1. orthorhombic ordered In0.75Ga0.25 [Imm2, orthorhombic]: r²SCAN E above hull 86 meV/atom
2. triclinic Nb2Se9 [P-1, triclinic]: r²SCAN with spin–orbit coupling (remark: The undoped crystal's own electrons and holes change the coefficient by 10 μV/K or more up to 10¹⁸ per cm³ at 600 K and up to 10¹⁹ at 900 K, and the second set's often at heavier doping and lower temperature too. Those values, of which some even have their sign reversed, hang on the gap, and on giving electrons and holes the same relaxation time. r2SCAN usually makes a gap too narrow. HSE06 gives these bands a gap of 1.48 eV) intrinsic thermopower along the second most conductive direction at 600 K 6 μV/K, intrinsic thermopower along the second most conductive direction at 900 K 16 μV/K
3. tetragonal CrPt12In3 [P4/mmm, tetragonal]: r²SCAN Cr-site field-gradient asymmetry parameter 0.02
4. amorphous Al50N50, Se incorporated on the Al site (Se_Al), mean over sites: r²SCAN (remark: the same calculation in HSE06 failed its lab check in oxides; a learned potential made the glass) (2+/3+) defect level above the top of the valence band -0.35 eV, (1+/2+) defect level above the top of the valence band -0.32 eV, (0/1+) defect level above the top of the valence band 0.81 eV, (1+/3+) defect level above the top of the valence band -0.33 eV, (0/2+) defect level above the top of the valence band 0.24 eV
5. cubic SnP2 [Pa-3, cubic]: r²SCAN E above hull 4 meV/atom
6. orthorhombic Sc2Mg3Fe2 [Cmmm, orthorhombic]: r²SCAN with spin–orbit coupling orbital contribution to the Fe magnetic moment with spins oriented along the c axis 0.048 μ_B, scandium orbital moment m_orb for S ∥ a -0.006 μ_B, iron orbital moment m_orb for S ∥ a 0.047 μ_B
7. AgCuIn2Se4 [I-42m]: GW (G₀W₀@HSE06) computed direct band gap 0.90 eV; vs experiment: AgCuIn2Se4 (alloy, I-42d): band gap = 1.09 eV (film, 300 K, optical transmission)
8. monoclinic Mn2NbO3(PO4) [Cm, monoclinic]: r²SCAN+U √⟨u²⟩ per Cartesian component for Mn at 0 K 0.046 Å, √⟨u²⟩ per Cartesian component for Nb at 0 K 0.033 Å, √⟨u²⟩ per Cartesian component for P at 0 K 0.041 Å, √⟨u²⟩ per Cartesian component for O at 0 K 0.060 Å
9. monoclinic Cu2ZnSnTe2Se2 [C2, monoclinic]: GW (G₀W₀@HSE06) computed band gap Eg 0.82 eV
10. Pu2HCl8 [P-1]: r²SCAN+rVV10 volume magnetization μ0M 0.38 T
11. orthorhombic Li2PdO2 (001)/cubic PbSe (111) heterojunction: r²SCAN+rVV10 with HSE06 band edges (remark: this method missed its lab check) CBO (Li2PdO2 relative to PbSe) 1.64 eV
12. orthorhombic LaIrGa [Pnma, orthorhombic]: r²SCAN electric field gradient (EFG) Vzz at iridium nuclei 31.1 ×10²¹ V/m², Ir-site field-gradient asymmetry parameter 0.25
13. double perovskite Sr2NdTaO6, W incorporated on the Ta sublattice (W_Ta), in the growth that favours it most: r²SCAN with HSE06 band edges (remark: further charges may be stable) E_f(q = +1, EF = E_VBM) -3.18 eV, E_f(q = 0, EF = E_VBM) 0.96 eV, E_f(q = -1, EF = E_VBM) 5.55 eV, E_f(q = -2, EF = E_VBM) 10.60 eV, E_f(q = -3, EF = E_VBM) 16.79 eV
14. NaLi3U2S6 [C2/m]: r²SCAN ⟨q_Bader⟩(Na) 0.85 e, ⟨q_Bader⟩(Li) 0.91 e, ⟨q_Bader⟩(U) 2.09 e, ⟨q_Bader⟩(S) -1.29 e
15. Co2NiPt3 [Cmmm]: r²SCAN with spin–orbit coupling nickel orbital moment m_orb for S ∥ a 0.035 μ_B
16. cubic Fe7CoN2 [Fm-3m, cubic]: r²SCAN C44 13.5 GPa
17. 2H-BaNiO3 [P63/mmc], Cl on O's site, in the growth that favours it most: r²SCAN with HSE06 band edges (remark: further charges may be stable) E_form (EF at midgap) 1.78 eV
18. Ca0.7Si0.3O1.3 gate dielectric on InP: r²SCAN (remark: a learned potential made the glass; this method failed its lab check) insulator density 2.873 g/cm3, high-frequency dielectric constant of the insulator 2.850
19. YPt2Zn [R-3m]: r²SCAN electric field gradient (EFG) Vzz at platinum nuclei 17.3 ×10²¹ V/m², Pt-site field-gradient asymmetry parameter 0.00
20. tetragonal Cr2Rh9Cu [P4/mmm, tetragonal]: r²SCAN with spin–orbit coupling orbital contribution to the Cr magnetic moment with spins oriented along the c axis 0.016 μ_B, chromium orbital moment m_orb for S ∥ a 0.014 μ_B
21. V(PO4)F [C2/c]: r²SCAN+U u_rms(O) along a at 298 K 0.090 Å, rms displacement of O along the b axis at 298 K 0.087 Å, root-mean-square displacement of oxygen along the c axis at 298 K 0.090 Å, u_rms(F) along a at 298 K 0.105 Å, rms displacement of F along the b axis at 298 K 0.101 Å, root-mean-square displacement of fluorine along the c axis at 298 K 0.104 Å
22. V3WS6 [P6322]: r²SCAN site-averaged W spin moment (incl. induced contributions) 0.74 μ_B
23. tetragonal Cu2BeSiS4 [I-42m, tetragonal]: r²SCAN refractive index for light polarized perpendicular to the c axis 2.519, refractive index for polarisation parallel to the c-axis 2.671
24. wolframite-type scandium niobate [P2/c, monoclinic], negative charge carriers (e⁻): PBEsol on HSE06 bands (remark: Along at least one direction, the mobility isn't converged; The power factor isn't converged with the carriers' mesh of wavevectors) band-edge effective density of states at T = 300 K 7.9 ×10¹⁹ per cm³, S (model, 1e18 cm⁻³, 300 K) -550 μV/K, highest model-predicted power factor (PF) at 300 K 7.0 μW/(cm K²), high-frequency relative permittivity 4.70, low-frequency dielectric constant ε(0) 26.4, energy of the highest-frequency phonon mode 108 meV